Simulation summary

B1 MgTe by RPA@r²SCAN -> formation energy -1.06 eV atom⁻¹ [experimental value: MgTe (P63mc): formation enthalpy -1.08 eV/atom (powder, tabulated experimental enthalpy)]
Cd4SSe3 in Cm by evGW0@r²SCAN -> calculated band gap E_g 1.76 eV
rhombohedral Si₄GeSn₃ in R3m by r2SCAN -> density of states within about 0.2 eV of the Fermi energy 0.164 states/eV per atom
orthorhombic Pd₂V in Immm, uniaxially strained by -0.8% along [001] by MEAM (force field) -> lowest optical phonon frequency at Γ (imaginary shown as negative) 135.6 1/cm
orthorhombic Al₃RhCo₂ in Cmmm, with the lattice vectors of Ru₂RhAl₃ by r2SCAN -> lowest optical phonon frequency at Γ (imaginary shown as negative) 135.3 1/cm
orthorhombic Pt₅Mn in Cmmm by MVS -> density of states within about 0.2 eV of the Fermi energy 0.533 states/eV per atom, spin polarization P close to the Fermi level 6.98 %, largest local magnetic moment (spin contribution) 4.124 μB
rhombohedral Ba₂NF in R3̄m by r²SCAN+D4 (remark: doubtful) -> direction-averaged optical dielectric constant 4.834, long-wavelength index of refraction (isotropic average) 2.199
tetragonal Pt₂FeMg in P4/mmm, biaxial ε_∥ = +1%, (001) plane by rVV10 -> atomic volume 15.4 A^3/atom
cubic Rh₇Nb in Fm3̄m by PBEsol -> polycrystalline Poisson's ratio ν (Hill average) 0.263, polycrystalline longitudinal sound velocity 6.424 km/s, polycrystalline transverse sound velocity 3.645 km/s, θ_D from elastic constants 502.1 K
MgGeSe3 in R-3 by MACE-MPA-0 (machine-learned potential) -> second-order elastic constant C44 9.81 GPa, polycrystalline Poisson's ratio ν (Hill average) 0.383, polycrystalline longitudinal sound velocity 3.785 km/s, polycrystalline transverse sound velocity 1.646 km/s, θ_D from elastic constants 193.8 K
Sc2Ni2Te in P-6m2 by PET-OMat-S (machine-learned potential) -> second-order elastic constant C44 32.62 GPa, polycrystalline Poisson's ratio ν (Hill average) 0.385
scheelite-type VYO₄ by LDA+U -> calculated band gap E_g 2.87 eV [experimental value: VYO4 (I41/amd): band gap 3.5 eV (host of activated phosphor)]
monoclinic ScSbSe₃ in P2₁/m, uniaxially strained by +1% along [100] by rVV10 -> atomic volume 27.2 A^3/atom
tetragonal Cu₂NiMo in P4mm by PBEsol (remark: without LO-TO splitting) -> top zone-centre optical mode 276 1/cm
monoclinic Al₄Au₄Sc₂YLa in C2/m by PBEsol -> θ_D from elastic constants 304.4 K
MoRu2Cu in I4/mmm by MACE-MPA-0 (machine-learned potential) (remark: without LO-TO splitting) -> top zone-centre optical mode 209 1/cm